Calculated properties

AlInO3 (R3c), at a pressure of 15 GPa by MACE-MPA-0 (machine-learned potential) → volume per atom 9.7 Å3/atom
ordered W0.5Mo0.5N (P3m1), (0001) plane strained biaxially by +1% by SevenNet-0 (machine-learned potential) → volume per atom 10.5 Å3/atom
wurtzite indium antimonide by r2SCAN → unit-cell parameter a 4.624 angstrom, unit-cell parameter c 7.611 angstrom, mass per unit volume 5.574 g cm⁻³, average nearest-neighbor distance 2.837 angstrom, shortest center-to-vertex distance in the Sb coordination polyhedron 2.837 angstrom, longest Sb bond length in the first coordination shell 2.847 angstrom [measured: InSb (P63mc): a = 4.571, c = 7.522 Å (nanostructure, X-ray diffraction); InSb (cubic, F-43m): density 5.78 g/cm³]
AgAu4Pd (P-6m2), at a pressure of 12 GPa by PBE → DOS near EF (about ±0.2 eV) 0.328 states/eV per atom
LiVO2 (R-3m) by r2SCAN → DOS near EF (about ±0.2 eV) 0.516 states/eV per atom, Fermi velocity averaged over the Fermi surface 2.897 10⁵ m/s
Cd3Zn3SSe5 (P3m1) by MACE-MPA-0+D3(BJ) (machine-learned potential) → second-order elastic constant C44 12.29 GPa, νH 0.362, longitudinal sound velocity vl (polycrystalline) 3.850 km/s, vt (polycrystal) 1.789 km/s, elastic Debye temperature θD 204.7 K
AuAgCu2In2 (P-6m2) by PBEsol → volume per atom 17.1 Å3/atom
Au2ZnSiS4 (I-42m) by r2SCAN → unit-cell parameter a 5.288 angstrom, unit-cell parameter c 11.70 angstrom, mass per unit volume 6.252 g cm⁻³, average nearest-neighbor distance 2.265 angstrom, shortest center-to-vertex distance in the Zn coordination polyhedron 2.360 angstrom, longest Zn bond length in the first coordination shell 2.360 angstrom
ordered Mg0.5Cd0.5Te (P3m1), +1.5% [11-20] uniaxial strain by LDA → ΔE vs. the undeformed cell 0.807 meV atom⁻¹, σ (uniaxial, tension positive) 0.545 GPa
CoCu (P4/mmm) by PET-OMat-S (machine-learned potential) → total energy with respect to the R-3m-ordered phase 36.05 meV atom⁻¹
In3GaSe3S (P3m1), +6.75% shear deformation between [1-100] and [0001] by r2SCAN+D3(BJ) → ΔE vs. the undeformed cell 2.567 meV atom⁻¹, shear stress σs 0.153 GPa
2H-PbI2 (P-3m1), -3.6% biaxial strain in the (0001) plane by GW (G0W0@PBE) → theoretical minimum direct energy gap 3.061 eV [measured: unstrained PbI2 (P-3m1): band gap 2.5 eV]